DFT results

Experiment gives CdIn2Te4 (I-4) a = 6.205, c = 12.41 Å (defect chalcopyrite, 298 K). HSE gives defect chalcopyrite cadmium indium telluride a length of lattice vector a of 6.374 Å and a lattice constant c of 12.549 Å. As measured, Ca3Al2Si3O12 (Ia-3d) has a volume of 10.40 Å³/atom (273 K, diffraction). r²SCAN predicts that Ca₃Al₂Si₃O₁₂ (#230) has a volume per atom of 10.4 Å3/atom. r²SCAN+D3 predicts that beta-pyrochlore CsOs₂O₆ (remark: in its own antiferromagnetic order) has a net magnetization of 0.00 μB per atom. LDA gives olivine-type beryllium aluminum oxide an elastic modulus C33 of 527 GPa, an elastic modulus C44 of 147 GPa and an elastic modulus C66 of 150 GPa. In experiments on Dy (P63/mmc), a = 3.59, c = 5.65 Å (hcp, 298 K). optB88-vdW gives hcp dysprosium (#194) a length of lattice vector a of 3.569 Å and a lattice constant c of 5.575 Å. In the lab, Ba2GdNbO6 (I4/m) shows a = 5.994, c = 8.511 Å (tetragonal). revPBE+D3 gives double perovskite barium gadolinium niobate (#87) a length of lattice vector a of 5.981 Å and a lattice constant c of 8.579 Å. Experiment gives MnS2 (Pa-3) a bulk modulus of 76 GPa (hauerite, static compression). r²SCANh predicts that hauerite (manganese disulphide) has a K0 of 68 GPa. Experiment gives C (Fd-3m) a C44 of 574 GPa (diamond, single crystal, 300 K, inelastic X-ray scattering). vdW-DF2 gives carbon (#227) an elastic modulus C33 of 1018 GPa, an elastic modulus C44 of 522 GPa and an elastic modulus C66 of 522 GPa. Measurements on Sr2RuO4 (I4/mmm) find a Debye temperature of 417 K (polycrystal, calorimetric, low-temperature limit, fit 4-12 K, relaxation calorimetry). HSE06+D3 gives layered perovskite SRO214 a Debye temperature of 515 K. In the lab, BaS (Fm-3m) shows a band gap of 3.8 eV (rock salt). HISS predicts that NaCl-type barium sulphide (using the r2SCAN-rVV10 relaxed structure) has a computed VBM–CBM gap of 3.47 eV. In experiments on ZrIr (Pm-3m), a = 3.318 Å (B2). revPBE predicts that ZrIr (#221) has a length of lattice vector a of 3.319 Å. When PtPb (P63/mmc) is measured, the formation enthalpy is -69.39 kJ/mol (high-temperature direct synthesis calorimetry). r²SCAN+D3 predicts that PtPb (P63/mmc) has a heat of formation of -0.29 eV atom⁻¹. As measured, Cs2ZnSn3Se8 (P212121) has a volume of 32.44 Å³/atom (293 K, diffraction). r²SCANh predicts that Cs2ZnSn3Se8 (P212121) has a volume per atom of 34.3 Å3/atom. As measured, CsGeI3 (R3m) has a band gap of 1.63 eV. r²SCAN+D4 predicts that CsGeI3 (R3m) has a computed smallest direct gap of 1.01 eV. As measured, Ga4SnS7 (Pc) has a band gap of 3.1 eV (monoclinic). HISS gives Ga₄SnS₇ (#7) (single point on the r2SCAN geometry) a computed VBM–CBM gap of 3.66 eV. GGA-PBE gives strontium lithium aluminum nitride (#2) a volume per atom of 11.7 Å3/atom. Experiment gives AlAs (F-43m) a volume of 22.67 Å³/atom (diffraction). GGA-PBE predicts that aluminium arsenide has a volume per atom of 23.5 Å3/atom. In experiments on Pd3Pb (Pm-3m), the formation enthalpy is -118.4 kJ/mol (high-temperature direct synthesis calorimetry). r²SCAN0 gives L12 Pd₃Pb a heat of formation of -0.49 eV atom⁻¹. In experiments on SrSO4 (Pnma), the refractive index is 1.62 (celestite, at 589 nm, birefringent) and the size of the birefringence is 0.009 (celestine, at 589 nm, gamma minus alpha). r²SCAN0 predicts that celestine (strontium sulphate) (remark: of the electrons alone, at long wavelengths) has a refractive index n of 1.60 and a birefringence Δn of 0.00966. In experiments on Cu2MnIn (Fm-3m), the volume is 14.80 Å³/atom (diffraction). RPBE gives Heusler Cu₂MnIn a volume per atom of 15.5 Å3/atom. revTPSS predicts that ThSi2-type barium digermanide (#141) has a heat of formation of -0.61 eV atom⁻¹. Measurements on ThRh3 (Pm-3m) find a volume of 17.82 Å³/atom (diffraction). rVV10 predicts that ThRh3 (Pm-3m) has a volume per atom of 18.2 Å3/atom. r²SCAN predicts that Nd2Ti2O7 (P21) (on the r2SCAN+D4 structure) has an electronic contribution to the dielectric constant of 5.09. As measured, Cr2AlC (P63/mmc) has a bulk modulus of 138 GPa (sound velocities). PBEsol, Reuss's bound at 300 K, on the crystal relaxed again in that gives chromium aluminium carbide MAX phase a K0 of 193 GPa.